Calculated properties

PET-OMat-S (machine-learned potential) gives Sc5In2N7 (#12) (C2/m order with 48% unlike pairs) a V/N of 12.0 Å3/atom.

EAM (force field) gives CoCu2 (P-3m1) a V/N of 11.6 Å3/atom.

MACE-MPA-0 (machine-learned potential) gives Co3Cu3Sn2 (#166) a V/N of 13.5 Å3/atom.

MACE-MPA-0 (machine-learned potential) gives Ta4Mo2RuCo (#166) a V/N of 15.9 Å3/atom.

rev-vdW-DF2 gives AsTe (#225) (-0.5% biaxial strain in the (001) plane) a V/N of 26.5 Å3/atom.

PBEsol predicts that NbGeSb (#129) has a V/N of 18.7 Å3/atom.

Experiment gives unstrained BaTiO3 (Pm-3m) a volume of 12.86 Å³/atom (diffraction). rigid-ion Morse (force field) predicts that cubic BaTiO3 (Pm-3m) (+3% uniaxial strain along [111]) has a V/N of 13.1 Å3/atom.

PBEsol gives ZrNiSi2 (#31) (-0.5% biaxial strain in the (001) plane) a V/N of 14.0 Å3/atom.

PBEsol predicts that Hf3SiO8 (#10) (remark: doubtful) has a V/N of 11.2 Å3/atom.

Measurements on ZnTe (F-43m) find a volume of 28.22 Å³/atom (diffraction). Stillinger-Weber (force field) predicts that ZnTe (F-43m) has a V/N of 28.4 Å3/atom.

CHGNet 0.3.0 (machine-learned potential) gives ordered Ga0.25Al0.75N (#215) (at 8 GPa) a V/N of 10.5 Å3/atom.

PBE predicts that CoPt3Ge4 (#6) (-0.8% biaxial strain in the (010) plane) has a V/N of 15.8 Å3/atom.

PET-OMat-S+D3(BJ) (machine-learned potential) predicts that ordered Mg0.125Zn0.125Hg0.75Se0.125S0.125Te0.75 (#160) (-0.75% biaxial strain in the (0001) plane) has a V/N of 31.4 Å3/atom.

PET-MAD-S 1.6 (machine-learned potential) predicts that Hf3W3Zr2C4 (#156) has a V/N of 14.8 Å3/atom.

PET-OMAD-S (machine-learned potential) predicts that Ti2Ta2NbCo5 (#123) (-1.5% biaxial strain in the (110) plane) has a V/N of 13.1 Å3/atom.

When LaN (Fm-3m) is measured, the volume is 18.50 Å³/atom (diffraction). PBE gives rock-salt LaN (Fm-3m) a V/N of 18.7 Å3/atom.

PBE+D3(BJ) predicts that indium(II) selenide (#216) has a V/N of 34.4 Å3/atom.

LDA gives SnSTe (R3m) a V/N of 25.1 Å3/atom.

r²SCAN gives Ru2Co2NiSi10 (#160) (+2% biaxial strain in the (0001) plane) a V/N of 13.8 Å3/atom.

LAK predicts that HfSnSe4 (#65) has a V/N of 27.6 Å3/atom.

rigid-ion Morse (force field) gives ordered Ge0.5Si0.5O2 (#113) (+2.4% biaxial strain in the (100) plane) a V/N of 9.1 Å3/atom.

PBE predicts that Mo3Cr3Ga2 (#155) has a V/N of 13.9 Å3/atom.

MACE-MPA-0 (machine-learned potential) predicts that NbTi3O8 (P63mc) has a V/N of 12.3 Å3/atom.

GFN1-xTB (tight binding) predicts that Sn2Ge3Si7 (#8) has a V/N of 23.9 Å3/atom.